Formula	Space group	Case	Method	Result	experiment
SnPo	F-43m, no. 216	-	PBEsol+SOC	V/N 47.1 Å³ per atom	-
Hg5Cd2Te7	R3m, no. 160	-	Stillinger-Weber (force field)	minimum optical phonon frequency ω_min at the Γ point (imaginary modes negative) 17.01 cm^-1	-
RuInLiH6	P312, no. 149	-	SevenNet-0+D3(BJ) (machine-learned potential)	minimum optical phonon frequency ω_min at the Γ point (imaginary modes negative) -109.0 cm^-1	-
BiSCl	P3m1, no. 156	-	HSEsol	computed minimum direct band gap 2.208 eV	BiSCl (Pnma): band gap = 1.89 eV (experimental value quoted from Springer Materials)
AgScBaTe3	Cmcm, no. 63	-	SG4	formation energy -1.14 eV atom⁻¹	-
delta′-Ti2N	I41/amd	-3% biaxial strain in the (100) plane	GFN1-xTB (tight binding)	V/N 12.0 Å³ per atom	unstrained Ti2N (I41/amd): volume = 12.58 Å³/atom (diffraction)
InZnTi4O2	P-6m2, no. 187	-	HSE06	bulk modulus K 154 GPa	-
In2Al2P3As	R3m	+1% uniaxial strain along [0001]	HSE06	computed energy band gap 1.56 eV	-